DFT results

- HfZr3Pd2 [P4mm], (001) surface, slab: large: r2SCAN r²SCAN adsorption energy of H -0.25 eV
- BeCN2 [I-4m2], neutral point defect V_Be, at the Be-rich extreme: r2SCAN defect formation energy 5.99 eV
- bismuth oxide [Fd-3m]: r²SCAN+rVV10 bulk modulus B 41 GPa; vs expt.: Bi2O3 (alpha, monoclinic, P21/c): bulk modulus 85.4 GPa (powder, 300 K, high-pressure synchrotron XRD)
- Ca7SnNb8F48 [Cm]: r2SCAN V/N 18.8 Å^3/atom
- Ti3Ru4Si [Im-3m]: r2SCAN ΔEf -0.88 eV atom⁻¹
- W31N48 [C2]: r2SCAN calculated electronic band gap 0.00 eV
- La3AsSe3 [R3c]: r2SCAN net magnetic moment μ 0.00 Bohr magnetons per atom
- Ni3Pt8Be [P-3m1]: r2SCAN net magnetic moment μ 0.00 Bohr magnetons per atom